First-principles data

We ran hybrid DFT (HSE06) on a neutral Al-on-Ga antisite (site 5 of 5) in Ga7AlN6P2 (space group Pm) (32-atom cell) and found that its calculated largest gap near EF is 0.584 eV and its calculated HOMO-LUMO energy gap ΔEHL is 0.584 eV.
We ran hybrid DFT (HSE06) on a neutral mercury-on-zinc antisite (site 2 of 5) in Hg₃Zn₅S₈ (space group Pm, #6) (32-atom host supercell) and found that its calculated largest gap near EF is 1.753 eV and its calculated HOMO-LUMO energy gap ΔEHL is 1.753 eV.
We ran DFT (PBEsol) on an arsenic-on-aluminum substitution in β-Al₂TiO₅ (1/12 substitution) (remark: doubtful) and found that its calculated largest gap near EF is 1.470 eV.
We ran DFT (r2SCAN) on La₃NiInSbS₆ (space group P1, #1) (far configuration) and found that its calculated largest gap near EF is 0.663 eV and its calculated HOMO-LUMO energy gap ΔEHL is 0.368 eV.
When a neutral gallium interstitial in defect stannite ZnGa₂Se₄ (space group I-42m, #121) (35-atom host supercell) is calculated with DFT (r2SCAN), the calculated largest gap near EF is 0.919 eV and the calculated HOMO-LUMO energy gap ΔEHL is 0.000 eV. When undoped ZnGa2Se4 (defective stannite, I-42m) is measured, the band gap is 2.32 eV (single crystal, 298 K, optical absorption).
When a sulfur-on-arsenic substitution in Fr₃Cu₃As₂ (space group R-3m, #166) (1/8 substitution) is calculated with DFT (r2SCAN), the calculated largest gap near EF is 1.270 eV and the calculated HOMO-LUMO energy gap ΔEHL is 0.000 eV.
When a bromine-on-iodine substitution (next to 2 Mg and 1 Sr) in a sheet of SrMg₂I₆ (1/18 substitution) is calculated with hybrid DFT (HSE06), the calculated largest gap near EF is 4.584 eV and the calculated HOMO-LUMO energy gap ΔEHL is 4.584 eV.
We ran hybrid DFT (HSE06) on a neutral phosphorus-on-gallium antisite in Ga₃Al₄P₇ (space group R3, #146) (28-atom host supercell) and found that its calculated largest gap near EF is 1.192 eV and its calculated HOMO-LUMO energy gap ΔEHL is 0.716 eV.
When Ga₃Al₁₉In₂Sb₂₄ (space group P3, #143) (far configuration) is calculated with HISS, the calculated largest gap near EF is 1.371 eV and the calculated HOMO-LUMO energy gap ΔEHL is 1.371 eV.
We ran hybrid DFT (HSE06) on a gallium-on-beryllium substitution in BeHgS₂ (space group P-4m2, #115) (1/8 substitution) and found that its calculated largest gap near EF is 1.829 eV and its calculated HOMO-LUMO energy gap ΔEHL is 0.000 eV.
We ran DFT (LDA) on B substituting for Ge in Zn2GeO4 (space group I41/amd) (1 in 4) (remark: doubtful: the moment doesn't fit the electron count, so bands are partly filled on this k-mesh) and found that its calculated largest gap near EF is 1.578 eV and its calculated HOMO-LUMO energy gap ΔEHL is 0.000 eV. When undoped Zn2GeO4 (R-3) is measured, the band gap is 4.68 eV.
We ran r2SCAN+rVV10 on Pt substituting for Zn in ilmenite-type ZnGeO3 (space group R-3) (1 in 8) and found that its calculated largest gap near EF is 0.946 eV and its calculated HOMO-LUMO energy gap ΔEHL is 0.946 eV.